DFT results

LaYO3 (space group P3m1) / revPBE (remark: doubtful) / hole mass (harmonic mean over directions) 1.184 m_e
4H-SiC (space group P6$_3$mc), -0.8% (11-20) biaxial strain / GFN1-xTB (tight binding) / hole mass (harmonic mean over directions) 1.033 m_e / energy relative to the unstrained cell 2.079 meV/atom / mean in-plane stress, positive in tension -3.706 GPa [observed: unstrained SiC (4H, P63mc): hole mass 1 m_e (density-of-states)]
Ga3AlP3As (space group Cm), +3% biaxial strain in the (001) plane / PBE+D3 / volume 22.1 Å³ per atom
InN (space group Fm-3m), at the lattice parameters of YN / WC / shear modulus (Hill average) 65.03 GPa / Young's modulus (Hill average) 156.6 GPa / elastic constant C11 134.0 GPa / elastic constant C12 65.50 GPa / elastic constant C44 99.73 GPa
PVO$_3$ (space group P4mm), at p = 5 GPa / PBEsol (remark: doubtful) / lattice constant c 3.986 Å
Al$_6$InN$_7$ (space group R-3m) / PET-OMat-S (machine-learned potential) / elastic constant C44 146.9 GPa / Poisson's ratio (Hill average) 0.225 / longitudinal speed of sound in a polycrystal 9.736 km/s / transverse speed of sound in a polycrystal 5.799 km/s / elastic Debye temperature 917.2 K
In2Ga6Te3Se5 (space group P3m1), +1.2% shear strain between [1-100] and [0001] / r²SCAN+D3(BJ) / energy relative to the unstrained cell 0.115 meV/atom / shear stress 0.104 GPa
BAs (space group P-6m2) / rev-vdW-DF2 / bulk modulus 60 GPa [observed: BAs (cubic, F-43m): bulk modulus 148 GPa]
SnSSe, 2D form / LDA / hole mass (harmonic mean over directions) 0.378 m_e
FeSi-type RuSi / WC / calculated band gap 0.22 eV [observed: band gap 0.31 eV (activated resistivity)]
Sc2GaAlN4 (space group R3m), at 6 GPa / PBE / calculated smallest direct gap 1.436 eV
SnZrWSe$_6$ (space group P3m1), at p = 4 GPa / rev-vdW-DF2 / change in volume -8.731 %
LuScAl2O6 (space group I-42m) / PBE (remark: doubtful: it includes the strain energy of another functional's geometry) / energy of formation -3.12 eV per atom
PdNi$_3$Ge$_4$ (space group Pm), under uniaxial strain of -2.4% in the [100] direction / PBE / density of states within about 0.2 eV of the Fermi level 0.342 states/eV per atom / energy relative to the unstrained cell 3.909 meV/atom / uniaxial stress, positive in tension -3.362 GPa
Ta$_3$W$_3$C$_2$N (space group P3) / r²SCAN / volume 13.0 Å³ per atom
ordered Ta$_{0.5}$Nb$_{0.5}$W (space group F-43m), at p = 12 GPa / PW91 / volume 16.2 Å³ per atom
ZrNiAl (space group P-62m) / PBE / lattice constant a 6.874 Å / lattice constant c 3.537 Å / density 6.089 g/cm³ / mean distance to the nearest neighbour 2.587 Å [observed: a = 6.915 Å (X-ray diffraction)]
WO3 (space group Pm-3m), +1% uniaxial strain along [001] / PBEsol (remark: without LO-TO splitting) / top optical phonon 580 cm⁻¹
ordered Sn$_{0.5}$Ge$_{0.5}$O (space group P4/nmm), under uniaxial strain of +3% in the [110] direction / rev-vdW-DF2 / mean transverse strain -0.407 %
ZrTi5N6 (space group C2/m) / SevenNet-0 (machine-learned potential) / energy of formation -1.75 eV per atom
Zr$_2$NbWC$_4$ (space group C2/m), under uniaxial strain of +2.4% in the [100] direction / PBEsol / density of states within about 0.2 eV of the Fermi level 0.305 states/eV per atom / energy relative to the unstrained cell 8.811 meV/atom / uniaxial stress, positive in tension 10.42 GPa
BaSrSb$_4$O$_{12}$ (space group P2/m) / vdW-DF2 / mean electron mass 0.40 electron masses
Ti4C3N (space group R-3m), +1.5% biaxial strain in the (0001) plane / AM05 / calculated band gap 0.00 eV
CoNiSi$_2$ (space group Pmn2$_1$), -1% (001) biaxial strain / LDA / density of states within about 0.2 eV of the Fermi level 0.329 states/eV per atom / energy relative to the unstrained cell 2.677 meV/atom / mean in-plane stress, positive in tension -3.848 GPa
ordered Ge$_{0.5}$Si$_{5.5}$C (space group R3m), +2.4% (0001) biaxial strain / PBEsol / volume 17.9 Å³ per atom
Cd$_2$WMoO$_8$ (space group P2) / PBE (remark: without LO-TO splitting) / top optical phonon 854 cm⁻¹
2H-SnS$_2$ / PBE / calculated smallest direct gap 1.712 eV [observed: smallest direct gap 2.88 eV (CdI2 type, single crystal, forbidden direct transitions, optical absorption)]
WMoC (space group I-4m2) / PBEsol / volume 12.2 Å³ per atom
BaPbHf$_2$O$_6$ (space group P4/mmm), at p = 5 GPa / GLLB-SC / calculated smallest direct gap 6.334 eV
Ba$_2$LaNbO$_6$ (space group C2/m), -2% (100) biaxial strain / HSE06@PBE / calculated band gap 5.11 eV
Cr3Pb (space group Pm-3n) / LDA (remark: doubtful) / energy of formation 0.57 eV per atom
Cs$_2$Pb$_2$Br$_3$Cl$_3$ (space group R-3m), -1% (0001) biaxial strain / rev-vdW-DF2 / energy relative to the unstrained cell 0.563 meV/atom / mean in-plane stress, positive in tension -0.224 GPa